Simulation summary

When RuSi2 (phase not stated) is measured, the formation enthalpy is -16 kcal/mol (298 K). According to OFR2, RuSi₂ [Fm-3m] has an E_f of -0.21 eV/atom.
According to PET-OMat-S (machine-learned potential), La2Rh2Sb [Immm] has an E_f of -0.89 eV/atom.
At the HSE06 level, Ag3AuC4N4S4 [Pm] shows an E_f of 0.26 eV/atom.
According to r2SCAN+D3(BJ)+SOC, TiPt₂ [I4/mmm] has an E_f of -0.88 eV/atom.
At the PET-OMat-S (machine-learned potential) level, MnCr₃Al₂B₄ [Cm] shows an E_f of -0.47 eV/atom.
According to r2SCAN-L, CsLi2TeI [I4mm] has an E_f of -1.38 eV/atom.
At the PBEsol level, PbSiC [P-3m1] shows an E_f of 0.81 eV/atom.
According to LDA, W₃TiCN₃ [P4mm] (remark: doubtful: it includes the strain energy of another functional's geometry) has an E_f of -0.66 eV/atom.
According to HSE06, NiPt₃Co₄ [C222] (remark: doubtful: the cell isn't fully relaxed) has an E_f of -0.34 eV/atom.
As measured, BaSeO4 (Pnma) has a formation enthalpy of -280 kcal/mol (298 K). According to r2SCAN+rVV10, BaSeO₄ [I4₁/amd] has an E_f of -1.86 eV/atom.
According to SevenNet-0 (machine-learned potential), LaTeF [R-3m] has an E_f of -2.67 eV/atom.
According to PET-MAD-S 1.6 (machine-learned potential), Ti₄RuIrSi₄ [C2/m] has an E_f of -0.83 eV/atom.
According to r2SCAN, Ta₃Mo₂WB₆ [C2] has an E_f of -0.69 eV/atom.
According to MACE-MPA-0 (machine-learned potential), ScTiPd₄Al₂ [P4/mmm] has an E_f of -0.86 eV/atom.
According to BEEF-vdW, Cd₂HgZnTe₄ [Pm] has an E_f of -0.34 eV/atom.
According to PET-OMat-S (machine-learned potential), In₂Al₂PSb₃ [R3m] has an E_f of -0.14 eV/atom.
At the PBEsol level, TaVO5 [P-1] shows an E_f of -2.57 eV/atom.
According to PET-OMat-S (machine-learned potential), Be2Sn2P3Sb [C2] has an E_f of -0.15 eV/atom.
According to r2SCAN+D3(BJ), Ga₃AlAs₄ [Pmm2] (remark: doubtful: it includes the strain energy of another functional's geometry) has an E_f of -0.48 eV/atom.
Measurements on PtCu3 (Pm-3m) find a formation enthalpy of -43.19 kJ/mol (powder, direct synthesis calorimetry). According to N12, PtCu3 [C2/m] has an E_f of -0.12 eV/atom.
At the SevenNet-l3i5 (machine-learned potential) level, MgCu2SiSe3Te [Cm] shows an E_f of -0.46 eV/atom.
According to r2SCAN, PbGe₇ [Pmm2] has an E_f of 0.09 eV/atom.
At the SevenNet-l3i5 (machine-learned potential) level, Ta₂VB₄ [Immm] shows an E_f of -0.74 eV/atom.
According to PBEsol, KB2BiO6 [R-3] has an E_f of -1.87 eV/atom.
According to PET-OMat-S (machine-learned potential), SrMg₆Al₂ [P4/mmm] has an E_f of -0.07 eV/atom.
Measurements on YRh (Pm-3m) find a formation enthalpy of -152 kJ/mol. At the PBEsol level, YRh [P63/mmc] shows an E_f of -0.69 eV/atom.
According to PBEsol, Ta2NbSi [Ama2] has an E_f of -0.34 eV/atom.
At the PET-MAD-S 1.6 (machine-learned potential) level, In₅AlAs₃Bi₃ [P3m1] shows an E_f of -0.20 eV/atom.
According to PBEsol, Zr3ScFe2Pd2 [I4mm] has an E_f of -0.47 eV/atom.
At the optB88-vdW level, MgPbTi₂O₆ [Pmm2] (remark: doubtful: it includes the strain energy of another functional's geometry) shows an E_f of -2.87 eV/atom.
At the HSE06 level, TiCrSn₂O₈ [Immm] (remark: doubtful: it includes the strain energy of another functional's geometry) shows an E_f of -2.10 eV/atom.
At the r2SCAN level, IrPTe [Pmn2₁] shows an E_f of -0.55 eV/atom.